Calculated properties

## rhombohedral WSnAg2S6 (R3)
PBE results
ρ_calc: 5.558 g/cm³
average nearest-neighbor distance ⟨dNN⟩: 2.417 Å
unit-cell edge length a: 6.562 Å
unit-cell parameter c: 17.08 Å
average of the 6 shortest interatomic distances from the Sn site: 2.713 Å

## monoclinic TaZrSe2Te2 (Cm)
PBE+D3(BJ) results
ρ_calc: 7.717 g/cm³
average nearest-neighbor distance ⟨dNN⟩: 2.693 Å
unit-cell edge length a: 26.29 Å
cell length b: 3.592 Å
unit-cell parameter c: 6.437 Å
angle β between the conventional lattice vectors a and c: 104.0 degrees

## rhombohedral IrCo2RuSi8 (R3m)
PBE results
ρ_calc: 6.251 g/cm³
average nearest-neighbor distance ⟨dNN⟩: 2.352 Å
unit-cell edge length a: 3.837 Å
unit-cell parameter c: 39.75 Å
average of the 8 shortest interatomic distances from the Ir site: 2.475 Å

## trigonal Pd2Co5Mn (P3m1)
LDA results
remark: doubtful
ρ_calc: 10.46 g/cm³
average nearest-neighbor distance ⟨dNN⟩: 2.410 Å
unit-cell edge length a: 2.531 Å
unit-cell parameter c: 16.09 Å
average of the 12 shortest interatomic distances from the Mn site: 2.491 Å

## Si3P4 (P63/m)
PBE results
ρ_calc: 2.255 g/cm³
average nearest-neighbor distance ⟨dNN⟩: 2.259 Å
unit-cell edge length a: 9.799 Å
unit-cell parameter c: 3.686 Å
average of the 3 shortest interatomic distances from the P site: 2.264 Å

## tetragonal GaInN2 (P4/mmm)
PBEsol results
ρ_calc: 7.897 g/cm³
average nearest-neighbor distance ⟨dNN⟩: 2.233 Å
unit-cell edge length a: 3.163 Å
unit-cell parameter c: 4.466 Å
average of the 6 shortest interatomic distances from the In site: 2.236 Å

## orthorhombic Ga3InN3As (Amm2)
r²SCAN results
ρ_calc: 6.144 g/cm³
average nearest-neighbor distance ⟨dNN⟩: 2.030 Å
unit-cell edge length a: 3.448 Å
cell length b: 7.017 Å
unit-cell parameter c: 9.852 Å
average of the 4 shortest interatomic distances from the N site: 2.070 Å

## hexagonal AlYN2 (P-6m2)
PBEsol results
ρ_calc: 4.329 g/cm³
average nearest-neighbor distance ⟨dNN⟩: 2.151 Å
unit-cell edge length a: 3.725 Å
unit-cell parameter c: 4.594 Å
average of the 5 shortest interatomic distances from the Y site: 2.209 Å

## hexagonal FeSr3N3 (P63/m)
PBEsol results
remark: not the ground state
ρ_calc: 4.648 g/cm³
average nearest-neighbor distance ⟨dNN⟩: 2.116 Å
unit-cell edge length a: 7.528 Å
unit-cell parameter c: 5.251 Å
average of the 3 shortest interatomic distances from the Fe site: 1.731 Å

## monoclinic Cu5Mg3O8 (Pm)
PBE results
ρ_calc: 4.528 g/cm³
average nearest-neighbor distance ⟨dNN⟩: 1.955 Å
unit-cell edge length a: 7.554 Å
cell length b: 3.276 Å
unit-cell parameter c: 7.693 Å
angle β between the conventional lattice vectors a and c: 92.59 degrees

## D022 Ni3V
PBEsol results
ρ_calc: 8.758 g/cm³
average nearest-neighbor distance ⟨dNN⟩: 2.461 Å
unit-cell edge length a: 3.480 Å
unit-cell parameter c: 7.110 Å
average of the 12 shortest interatomic distances from the V site: 2.478 Å
measured: a = 3.522, c = 7.184 Å (diffraction)

## T′-phase CuLa2O4
PBEsol results
ρ_calc: 6.867 g/cm³
average nearest-neighbor distance ⟨dNN⟩: 2.194 Å
unit-cell edge length a: 3.962 Å
unit-cell parameter c: 12.49 Å
average of the 8 shortest interatomic distances from the La site: 2.533 Å
measured: a = 3.81, c = 13.18 Å (tetragonal); CuLa2O4 (Cmce): density = 7.03 g/cm³ (single crystal, annealed in N2)